Relaxed structures from a DFT study of Rh on Ta's site in LiTaO3 (R3c)

They can include metastable forms and reference structures, such as a clean host or a free molecule. Learned potentials proposed many of the starting structures, and made any amorphous part.

A periodic cell (Li16O48RhTa15, charge +2, net moment 2 μB), relaxed in DD-RSH-CAM:
80
Lattice="5.1374 -8.8982 0 -5.1374 -8.8982 0 -5.1374 -2.9661 -9.201" pbc="T T T"
Li -7.682 -16.284 -9.172
Li -2.608 -16.32 -9.172
Li -5.12 -11.898 -9.166
Ta -5.135 -14.829 -8.501
Ta -7.728 -10.389 -8.468
Ta -2.559 -10.4 -8.472
Ta -5.124 -5.914 -8.474
O -4.454 -4.371 -7.552
O -4.25 -19.495 -7.493
O -4.077 -16.079 -7.522
O -6.744 -15.111 -7.522
O -1.578 -15.002 -7.454
O -4.57 -13.289 -7.525
O -6.748 -11.671 -7.471
O -1.536 -11.726 -7.525
O -4.188 -10.635 -7.507
O -1.924 -8.908 -7.471
O -7.111 -8.85 -7.503
O -4.103 -7.211 -7.506
Li -5.079 -17.685 -6.983
Li -7.652 -13.443 -7.004
Li -2.66 -13.347 -6.955
Li -5.133 -8.907 -6.868
Rh 0.003 -11.881 -6.369
Ta -2.535 -16.313 -6.185
Ta -5.154 -11.849 -6.185
Ta -2.578 -7.443 -6.189
O -0.838 -13.124 -5.261
O -3.606 -17.567 -5.214
O -3.126 -14.743 -5.211
O -6.208 -13.136 -5.21
O -3.529 -12.14 -5.21
O -0.73 -10.443 -5.212
O -5.74 -10.325 -5.218
O -3.586 -8.707 -5.209
O -0.929 -7.701 -5.211
O -6.07 -7.646 -5.201
O -3.14 -5.874 -5.222
O -3.59 -3.063 -5.236
Li -5.14 -14.831 -4.705
Li -2.529 -19.173 -4.551
Li -2.674 -10.417 -4.55
Li -5.047 -6.015 -4.511
Ta -5.135 -8.899 -3.873
Ta -2.688 -13.365 -3.814
Ta 0.043 -8.793 -3.818
Ta -2.511 -4.541 -3.817
O 0.936 -13.582 -2.954
O -1.933 -11.814 -2.986
O 1.013 -10.204 -2.975
O -1.627 -18.041 -2.922
O -1.568 -14.612 -2.92
O -4.242 -13.547 -2.852
O -4.102 -10.189 -2.923
O -1.59 -9.117 -2.909
O -4.528 -7.36 -2.921
O 0.66 -7.337 -2.857
O -1.552 -5.791 -2.855
O -1.974 -2.944 -2.934
Li -2.507 -16.331 -2.269
Li 0.002 -11.873 -2.299
Li -2.608 -7.467 -2.263
Li -0.025 -2.907 -2.273
Ta -0.012 -14.825 -1.58
Ta -2.551 -10.381 -1.59
Ta 2.564 -10.399 -1.591
Ta -0.003 -5.937 -1.466
O -1.03 -16.121 -0.633
O -0.611 -13.301 -0.622
O -3.57 -11.663 -0.614
O 1.551 -11.679 -0.628
O -0.936 -10.615 -0.621
O 1.97 -8.868 -0.613
O -3.158 -8.845 -0.635
O -3.532 -6.171 -0.59
O -0.631 -4.416 -0.555
O -0.941 -1.742 -0.64
O -1.003 -7.237 -0.544
O 1.631 -6.145 -0.55
Li -5.141 -8.916 -0.087
